DFT results

compound	space group	system	functional	result	observed
monoclinic Zn2Mg3O5	C2/m	-	DFT-LDA	unit-cell edge length a 9.828 angstrom; b lattice parameter 2.964 angstrom; cell length c 7.243 angstrom	-
rhombohedral Sb2SeTe2	R3m	Ge substitutional on Sb (Ge_Sb) (next to 3 Se and 3 Te), 1 in every 14 substituted	PBE+D3(BJ)	unit-cell edge length a 4.162 angstrom; cell length c 29.18 angstrom; mean distance between the dopant and its 6 nearest neighbours 2.907 angstrom; ΔV/V (per-atom volumes) -1.056 %	-
orthorhombic Ti2ZrPb3O9	Pmm2	-	DFT (PBEsol)	unit-cell edge length a 3.958 angstrom; b lattice parameter 11.77 angstrom; cell length c 4.279 angstrom	-
A15 Nb3Pb	Pm-3n	-	DFT (r2SCAN)	unit-cell edge length a 5.352 angstrom	a = 5.27 Å (diffraction)
cinnabar (HgS)	P3221	Sb substituting for S, 1 in 12	DFT (r2SCAN)	unit-cell edge length a 4.342 angstrom; cell length c 9.686 angstrom; mean distance between the dopant and its 2 nearest neighbours 2.659 angstrom; ΔV/V (per-atom volumes) 2.899 %	-
tetragonal GeO2	I41/amd	-	DFT (PBEsol)	unit-cell edge length a 3.722 angstrom; cell length c 9.106 angstrom; D_calc 5.508 g/cc; mean nearest-neighbour distance 1.878 angstrom; mean interatomic distance between germanium and its 6 nearest neighbouring atoms 1.895 angstrom	GeO2 (rutile, P42/mnm): density = 6.277 g/cm³
WSi2C3	P3m1	As substituting for C (site 4 of 6), 1 in 24	DFT (PBE)	unit-cell edge length a 3.134 angstrom; cell length c 16.47 angstrom; mean distance between the dopant and its 4 nearest neighbours 2.215 angstrom; ΔV/V (per-atom volumes) 2.775 %	-
tetragonal TiHf2N3	I4/mmm	Sn substitutional on Hf (Sn_Hf), 1 in every 10 substituted	DFT (PBE)	unit-cell edge length a 3.164 angstrom; cell length c 13.46 angstrom; mean distance between the dopant and its 6 nearest neighbours 2.237 angstrom; ΔV/V (per-atom volumes) 1.025 %	-
MgCdS2	R-3m	-	DFT (r2SCAN)	unit-cell edge length a 3.772 angstrom; cell length c 18.50 angstrom	-
Si3Ge5	P-43m	-	DFT (PBE)	unit-cell edge length a 5.649 angstrom	-
monoclinic ZnMgO2	Pm	Sn substitutional on Mg (Sn_Mg) (site 3 of 3), 1 in every 6 substituted	DFT (r2SCAN)	unit-cell edge length a 4.591 angstrom; b lattice parameter 3.261 angstrom; cell length c 9.872 angstrom; mean distance between the dopant and its 4 nearest neighbours 2.249 angstrom; ΔV/V (per-atom volumes) 4.144 %	-
full-Heusler InNi2Ti	-	-	DFT (r2SCAN)	unit-cell edge length a 6.072 angstrom	a = 6.099 Å (Cu2MnAl type)
monoclinic TaAlO4	C2/m	-	DFT (r2SCAN)	unit-cell edge length a 12.14 angstrom; b lattice parameter 3.781 angstrom; cell length c 6.463 angstrom	a = 12.135, b = 3.776, c = 6.449 Å (database entry for the structure in Z. Anorg. Allg. Chem. 596, on the paper's own axes)
InGaO3	P63/mmc	Sn substituting for Ga, 1 in 6	DFT (PBE)	unit-cell edge length a 3.408 angstrom; cell length c 12.31 angstrom; mean distance between the dopant and its 5 nearest neighbours 2.062 angstrom; ΔV/V (per-atom volumes) 3.420 %	-
monoclinic In6SbAs4P	Cm	-	DFT (PBEsol)	unit-cell edge length a 7.479 angstrom; b lattice parameter 12.95 angstrom; cell length c 7.108 angstrom	-
TiNbO4	P-421m	-	DFT (PBE)	unit-cell edge length a 4.768 angstrom; cell length c 6.023 angstrom	-
monoclinic Zn3Cd2O5	Cm	N substitutional on O (N_O) (site 2 of 5), 1 in every 15 substituted	DFT (PBE)	unit-cell edge length a 11.45 angstrom; b lattice parameter 3.363 angstrom; cell length c 8.412 angstrom; mean distance between the dopant and its 4 nearest neighbours 2.104 angstrom; ΔV/V (per-atom volumes) 0.052 %	-
tetragonal GeSi2	I-4m2	-	DFT (PBE)	unit-cell edge length a 3.939 angstrom; cell length c 16.66 angstrom	-
hexagonal GaInSe2	P-6m2	Hg substitutional on In (Hg_In), 1 in every 8 substituted	PBE+D3(BJ)	unit-cell edge length a 3.915 angstrom; cell length c 15.93 angstrom; mean distance between the dopant and its 4 nearest neighbours 2.698 angstrom; ΔV/V (per-atom volumes) -1.301 %	-
tetragonal ZnCuO2	P-4m2	Al substitutional on Zn (Al_Zn), 1 in every 8 substituted	DFT (PBE)	unit-cell edge length a 3.188 angstrom; cell length c 4.706 angstrom; mean distance between the dopant and its 4 nearest neighbours 1.795 angstrom; ΔV/V (per-atom volumes) -0.687 %	-
orthorhombic Ti2ZrHfO8	Pmm2	-	DFT (PBE)	unit-cell edge length a 3.907 angstrom; b lattice parameter 3.925 angstrom; cell length c 10.22 angstrom	-
YBCO (YBa2Cu3O7)	-	In substituting for Cu (5-fold site), 8.33% In	DFT (r2SCAN)	unit-cell edge length a 3.832 angstrom; b lattice parameter 3.907 angstrom; cell length c 11.70 angstrom; mean distance between the dopant and its 5 nearest neighbours 2.076 angstrom; ΔV/V (per-atom volumes) 1.947 %	-
Zr2TiN3	P-3m1	W substituting for Ti, 1 in 4	DFT (PBEsol)	unit-cell edge length a 3.156 angstrom; cell length c 7.655 angstrom; mean distance between the dopant and its 6 nearest neighbours 2.186 angstrom; ΔV/V (per-atom volumes) 0.125 %	-
triclinic AlGa2As3	P1	Ge substitutional on Al (Ge_Al) (site 1 of 2), 1 in every 4 substituted	DFT (PBEsol)	unit-cell edge length a 4.051 angstrom; b lattice parameter 6.994 angstrom; cell length c 10.68 angstrom; mean distance between the dopant and its 4 nearest neighbours 2.501 angstrom; ΔV/V (per-atom volumes) 1.294 %	-
wurtzite ZnS	-	-	DFT (PBE)	unit-cell edge length a 3.851 angstrom; cell length c 6.315 angstrom; D_calc 3.990 g/cc; mean nearest-neighbour distance 2.360 angstrom; min. internuclear distance 2.360 angstrom	a = 3.85, c = 6.29 Å (wurtzite), density = 4.09 g/cm³ (wurtzite 2H, X-ray density)
rhombohedral GeSb2Te4	R3m	-	r2SCAN+rVV10	unit-cell edge length a 4.241 angstrom; cell length c 42.02 angstrom; D_calc 6.290 g/cc; mean nearest-neighbour distance 2.964 angstrom; average interlayer spacing 14.01 angstrom	GeSb2Te4 (stable, layered, R-3m): density = 6.467 g/cm³ (calculated from lattice parameters)
rhombohedral SnTiMn2O6	R3	Bi substitutional on Ti (Bi_Ti), 1 in every 4 substituted	DFT (PBE)	unit-cell edge length a 5.350 angstrom; cell length c 14.52 angstrom; mean distance between the dopant and its 6 nearest neighbours 2.339 angstrom; ΔV/V (per-atom volumes) 2.844 %	-
rhombohedral GaScN2	R-3m	-	DFT-LDA	unit-cell edge length a 3.083 angstrom; cell length c 14.64 angstrom	-
monoclinic GeSiN2O	Cm	-	DFT (PBEsol)	unit-cell edge length a 5.649 angstrom; b lattice parameter 9.142 angstrom; cell length c 5.007 angstrom	-
D023 Al3Zr	-	Ga substitutional on Al (Ga_Al) (site 2 of 3), 16.7% Ga substitution	DFT (r2SCAN)	unit-cell edge length a 3.988 angstrom; cell length c 17.23 angstrom; mean distance between the dopant and its 12 nearest neighbours 2.927 angstrom; ΔV/V (per-atom volumes) -0.426 %	-
B2 FeCo	-	-	DFT (PBE)	unit-cell edge length a 2.850 angstrom; D_calc 8.232 g/cc; mean nearest-neighbour distance 2.468 angstrom; min. internuclear distance 2.468 angstrom	a = 2.86 Å (wairauite), density = 8.23 g/cm³ (wairauite, calculated from X-ray cell)
trigonal Bi2Mg3	-	Ag substitutional on Mg (Ag_Mg) (6-fold site), 1 in every 18 substituted	DFT (PBEsol)	unit-cell edge length a 4.668 angstrom; cell length c 7.254 angstrom; mean distance between the dopant and its 6 nearest neighbours 3.118 angstrom; ΔV/V (per-atom volumes) -0.560 %	-